CsRb2InBr2Cl2 (P2/m, no. 10) by HSE06 → ΔH_f -1.67 eV/atom
SnGe3S2Se6 (Pm, no. 6) by rev-vdW-DF2 → ΔH_f -0.20 eV/atom
BeZnS2 (P-4m2, no. 115) by PET-OMat-S+D3(BJ) (machine-learned potential) → ΔH_f -0.98 eV/atom
HfNb2Mn3 (P4/mmm, no. 123) by MS-PBEl → ΔH_f -0.19 eV/atom
CaSc2Te3 (P-3m1) by SevenNet-l3i5 (machine-learned potential) → ΔH_f -1.31 eV/atom
Sn2Ge2Se3Te (Pm) by LDA (remark: doubtful: it includes the strain energy of another functional's geometry) → ΔH_f -0.22 eV/atom
ordered CdSe0.75Te0.25 (Cm, no. 8) by r2SCAN → ΔH_f -0.70 eV/atom
Hf2TiNbN4 (P2/m, no. 10) by r2SCAN → ΔH_f -1.71 eV/atom
TaRhNi4 (F-43m, no. 216) by SevenNet-0 (machine-learned potential) → ΔH_f -0.31 eV/atom
MgHgZn2S4 (P-4m2) by PBEsol → ΔH_f -0.80 eV/atom
beta-trisilicon tetranitride by r2SCAN → ΔH_f -1.28 eV/atom [lab value: formation enthalpy -828 kJ/mol (powder, 298.15 K, fluorine combustion calorimetry)]
BaNi2Pb2O7 (I4/mmm, no. 139) by MS0 (remark: not the ground state; doubtful: it includes the strain energy of another functional's geometry) → ΔH_f -1.18 eV/atom
In3Sb2 (P-3m1, no. 164) by rev-vdW-DF2 (remark: doubtful: it includes the strain energy of another functional's geometry) → ΔH_f 0.02 eV/atom
V3CoIr2 (C2/m, no. 12) by RPA@r2SCAN → ΔH_f -0.40 eV/atom
Zr2Al (I4/mcm) by r2SCAN+SOC → ΔH_f -0.37 eV/atom
LaCoGe3 (I4mm, no. 107) by LDA → ΔH_f -0.63 eV/atom
LaPdGa2Al4 (P4/mmm) by HSE06 → ΔH_f -0.71 eV/atom
ordered Mg0.25Zn0.75O (P-43m, no. 215) by HSE06 → ΔH_f -1.82 eV/atom
Mg4CuAg3Al4 (P2/m, no. 10) by SevenNet-0 (machine-learned potential) → ΔH_f -0.17 eV/atom
Al4Si4AsP3 (Cm, no. 8) by r2SCAN+D3(BJ) → ΔH_f -0.40 eV/atom
Mg4SSe2Te (Pmm2, no. 25) by WC → ΔH_f -1.18 eV/atom
NaTiSe2 (I-4m2, no. 119) by HSE06 → ΔH_f -1.16 eV/atom
Be3Mg5S6Se2 (P3m1) by MACE-MPA-0 (machine-learned potential) → ΔH_f -1.14 eV/atom
La3SbTe2 (Immm) by PET-OMAD-S (machine-learned potential) → ΔH_f -1.35 eV/atom
Hf3Al2B4 (R32, no. 155) by OFR2 → ΔH_f -0.54 eV/atom
KZnSb (P6_3/mmc, no. 194) by LDA (remark: doubtful: it includes the strain energy of another functional's geometry) → ΔH_f -0.39 eV/atom
Ta3AlC (Cmcm, no. 63) by HSE06 → ΔH_f -0.58 eV/atom
LiSrAs (P6_3/mmc, no. 194) by SevenNet-l3i5+D3(BJ) (machine-learned potential) → ΔH_f -1.07 eV/atom
Mg4ZnS5 (R3m) by PBEsol → ΔH_f -1.29 eV/atom
Ba4SbI2Cl3 (Cm, no. 8) by HSE06 → ΔH_f -2.17 eV/atom
GaBNP (Pmc21) by PBEsol → ΔH_f -0.36 eV/atom
Ag2SnSe3 (Imm2) by MACE-MPA-0 (machine-learned potential) → ΔH_f -0.25 eV/atom